With DFT-PBE, we obtain for In2AlAsSb2 (P3m1, no. 156) an a-axis length of 4.479 Å, a cell length c of 11.04 Å, a theoretical density of 4.978 g/cc, a mean nearest-neighbour (NN) spacing of 2.720 Å and a minimum atomic pair distance r_min of 2.666 Å. Calculations on Co substituting for Cr in CuCrS2 (R3m) (under +3% of biaxial strain in the (0001) plane, 25% Co) with DFT-PBEsol yield an a-axis length of 3.565 Å, a cell length c of 17.48 Å, an average distance from the dopant site to its 7 nearest neighbors of 2.376 Å and a ΔV_atom/V_atom of -1.635 %. Calculations on Pd3In (Pm-3m, no. 221) with DFT (LDA) yield an a-axis length of 3.937 Å, a theoretical density of 11.81 g/cc, a mean nearest-neighbour (NN) spacing of 2.784 Å and an average bond length from In to its 12 closest atoms of 2.784 Å. Calculations on a Ge substitutional on Sb (site 2 of 5) in In2Ga4PSb5 (Pm, no. 6) (1 in 10) with DFT-PBE yield an a-axis length of 7.591 Å, a unit-cell parameter b of 4.354 Å, a cell length c of 10.83 Å, an average distance from the dopant site to its 4 nearest neighbors of 2.525 Å and a ΔV_atom/V_atom of -2.096 %. With DFT-PBE, we obtain for Sb substituting for Zr (site 2 of 2) in CaCeZr2O7 (Imma) (1 in 8) an a-axis length of 7.477 Å, a unit-cell parameter b of 7.580 Å, a cell length c of 10.62 Å, an average distance from the dopant site to its 6 nearest neighbors of 1.990 Å and a ΔV_atom/V_atom of 0.350 %. Calculations on a Ga substitutional on Si (site 2 of 4) in Ge3Si7 (Imm2, no. 44) (14.3% Ga) with DFT-PBE yield an a-axis length of 3.920 Å, a unit-cell parameter b of 19.86 Å, a cell length c of 5.637 Å, an average distance from the dopant site to its 4 nearest neighbors of 2.461 Å and a ΔV_atom/V_atom of 2.363 %. Calculations on cubic Laves phase ZrV2 with DFT-r2SCAN yield an a-axis length of 7.336 Å. As measured, ZrV2 (Fd-3m) has a = 7.439 Å (diffraction). Calculations on EuFe2As2 (I4/mmm, no. 139) with DFT-PBEsol yield an a-axis length of 3.931 Å, a cell length c of 10.36 Å, a theoretical density of 8.576 g/cc, a mean nearest-neighbour (NN) spacing of 2.451 Å and a minimum atomic pair distance r_min of 2.283 Å. Experimentally, it has a = 3.924, c = 12.105 Å (single crystal, 295 K, single-crystal X-ray diffraction). With DFT-PBEsol, we obtain for Si4Ge3Sn (P3m1, no. 156) an a-axis length of 3.993 Å and a cell length c of 13.18 Å. Calculations on YAl3N4 (Cmmm) with DFT-PBE yield an a-axis length of 6.143 Å, a unit-cell parameter b of 8.575 Å, a cell length c of 3.082 Å, a theoretical density of 4.620 g/cc, a mean nearest-neighbour (NN) spacing of 2.094 Å and an average bond length from Al to its 6 closest atoms of 2.130 Å. With DFT-PBE, we obtain for a (100)-cut slab of PtGe2 (about 12 Å thick) an a-axis length of 2.991 Å, a unit-cell parameter b of 6.267 Å, a mean nearest-neighbour (NN) spacing of 2.483 Å and a distance between the outermost atomic planes of 10.74 Å. Calculations on a Se substitutional on N in Ti2CN (R-3m, no. 166) (14.3% Se) with DFT-r2SCAN yield an a-axis length of 3.077 Å, a cell length c of 15.14 Å, an average distance from the dopant site to its 6 nearest neighbors of 2.392 Å and a ΔV_atom/V_atom of 5.611 %. With PBE+D3(BJ), we obtain for Ga2SeS (P-3m1, no. 164) an a-axis length of 3.680 Å, a cell length c of 15.66 Å, a theoretical density of 4.529 g/cc, a mean nearest-neighbour (NN) spacing of 2.408 Å and an average layer-to-layer distance of 7.831 Å. Calculations on Mg2ClBr3 (P2/m) with PBE+D3(BJ) yield an a-axis length of 8.942 Å, a unit-cell parameter b of 3.768 Å, a cell length c of 9.061 Å, a theoretical density of 3.526 g/cc, a mean nearest-neighbour (NN) spacing of 2.599 Å and a β (conventional cell) of 92.64 degrees. Calculations on Sb2SSeTe (R3m, no. 160) with PBE+D3(BJ) yield an a-axis length of 4.065 Å, a cell length c of 28.25 Å, a theoretical density of 5.942 g/cc, a mean nearest-neighbour (NN) spacing of 2.827 Å and an average layer-to-layer distance of 9.415 Å. With DFT-PBEsol, we obtain for Sn substituting for Ga in Zr2Fe3Ga (P63/mmc) (1 in 6) an a-axis length of 4.973 Å, a cell length c of 8.100 Å, an average distance from the dopant site to its 6 nearest neighbors of 2.583 Å and a ΔV_atom/V_atom of 1.484 %.